Simulation summary

- MnIr2Sn4 (space group R-3m): r2SCAN meta-GGA (remark: not the ground state; doubtful: it relaxed to a cell whose proportions differ from the given one's by over 8%) net moment 0.57 μB/atom
- Hg2SeS (space group P-4m2): HSEsol theoretical band gap 0.00 eV
- ordered Mg0.5Cd0.5S0.75Te0.25 (space group R3m): MACE-MPA-0+D3(BJ) (machine-learned potential) (remark: without LO-TO splitting) top optical phonon 349 cm-1
- TaVO4 (space group Pmc21): PBEsol+SOC theoretical band gap 0.00 eV
- HfSiO4 (space group I41/amd), +0.5% (001) biaxial strain: HSE06 hybrid DFT volume 10.7 Å³/atom; vs observed: unstrained HfSiO4 (I41/amd): volume = 10.73 Å³/atom (diffraction)
- Zr5Se6Te4 (space group P-3m1): DFT-LDA (remark: doubtful: it includes the strain energy of another functional's geometry) energy of formation -1.15 eV/atom
- NaFeAlH6 (space group P312): TASK theoretical smallest direct gap 1.974 eV
- GaAl5P5As (space group P3m1): GFN1-xTB (tight binding) volume 21.6 Å³/atom
- ordered Ga0.5Al2.5P2N (space group Cm): rSCAN (remark: doubtful: it includes the strain energy of another functional's geometry) energy of formation -0.75 eV/atom
- rhombohedral Bi (space group R-3m): HSE12s (remark: doubtful: the k-mesh, or the interpolation on it, may be too coarse) density of states within about 0.2 eV of the Fermi level 0.049 states/eV per atom
- PbHfSiO5 (space group C2/c), on the lattice of CaHfSiO5: HSE06 hybrid DFT theoretical band gap 4.56 eV
- MnNi14Sn (space group P4/mmm): MACE-MPA-0 (machine-learned potential) volume 11.5 Å³/atom
- Fe3PtNi12 (space group P4/mmm): GGA-PBEsol lowest optical phonon at the zone centre (negative if imaginary) 79.83 cm⁻¹
- Sn4HfS4Se6 (space group P3m1), cell parameters taken from Sn4GeS4Se6: DFT-LDA hole mass (harmonic mean over directions) 0.525 m_e
- RuNiPtIn (space group F-43m): r2SCAN meta-GGA net moment 0.57 μB/atom
- Fe7InN2 (space group Fm-3m), +1.5% (001) biaxial strain: HSE06 hybrid DFT (remark: doubtful) volume 12.0 Å³/atom
- Ag7Sn2 (space group P-3m1): LAK (remark: doubtful: it includes the strain energy of another functional's geometry) energy of formation 0.14 eV/atom
- W2RuB2 (space group P4/mbm): SevenNet-0 (machine-learned potential) shear modulus (Hill average) 63.64 GPa, Young's modulus (Hill average) 179.8 GPa, elastic constant C11 441.9 GPa, elastic constant C12 287.9 GPa, elastic constant C13 329.7 GPa, elastic constant C33 342.2 GPa
- Ba2FePtO6 (space group Fm-3m), +0.8% (110) biaxial strain: r2SCAN meta-GGA volume 13.2 Å³/atom
- Ir3PtMn (space group R3m), at 2.5 GPa: SevenNet-l3i5 (machine-learned potential) volume 13.9 Å³/atom
- ordered In0.5Al0.5P (space group P3m1): DSH theoretical smallest direct gap 2.523 eV; vs observed: In0.5Al0.5P (alloy, F-43m): smallest direct gap = 2.61 eV (film, 6e+17 carriers per cm³, p-type cladding layer in laser structure, photoreflectance)
- Ni7CuN2 (space group P4/mmm): SevenNet-l3i5 (machine-learned potential) energy of formation 0.01 eV/atom
- ordered PbS0.25Se0.5Te0.25 (space group C2/m), +0.75% (001) biaxial strain: GGA-PBEsol volume 29.1 Å³/atom
- Sc3RuIr2In3 (space group P-62m): LAK (remark: doubtful) density of states within about 0.2 eV of the Fermi level 0.794 states/eV per atom
- In4N2AsSb (space group P-4m2): MS-B86bl energy of formation 0.28 eV/atom
- Pb6SSe2Te3 (space group C2/m): GGA-PBEsol (remark: doubtful) mean electron mass 0.12 m_e
- MgTiPd2 (space group Cmmm): r2SCAN meta-GGA volume 15.8 Å³/atom
- TlYbS2 (space group P63/mmc): r2SCAN meta-GGA elastic constant C13 30.83 GPa, elastic constant C33 97.24 GPa, elastic constant C44 24.71 GPa, Poisson's ratio (Hill average) 0.268, longitudinal speed of sound in a polycrystal 3.535 km/s, transverse speed of sound in a polycrystal 1.991 km/s
- MnSn2 (space group I4/mcm), -1.2% (110) biaxial strain: GGA-PBEsol density of states within about 0.2 eV of the Fermi level 0.518 states/eV per atom, spin polarisation near the Fermi level -32.19 %, largest spin moment on one atom 2.196 μB, energy relative to the unstrained cell 4.382 meV/atom, mean in-plane stress, positive in tension -2.961 GPa; vs observed: unstrained MnSn2 (I4/mcm): ordered moment = 2.33 μB (for Mn, neutron diffraction)
- VRe8 (space group I4/mmm), cell parameters taken from VW8: GGA-PBEsol mean distance to the nearest neighbour 2.690 Å, mean distance from the Re site to its 8 nearest neighbours 2.721 Å
- Cd6SiO8 (space group Fm-3m), at 2 GPa: HSE06 hybrid DFT lattice constant a 9.184 Å, density 7.122 g/cm³, mean distance to the nearest neighbour 2.081 Å, mean distance from the Si site to its 6 nearest neighbours 1.836 Å
- MgTe (space group P-3m1): r²SCAN+D3(BJ) bulk modulus 22 GPa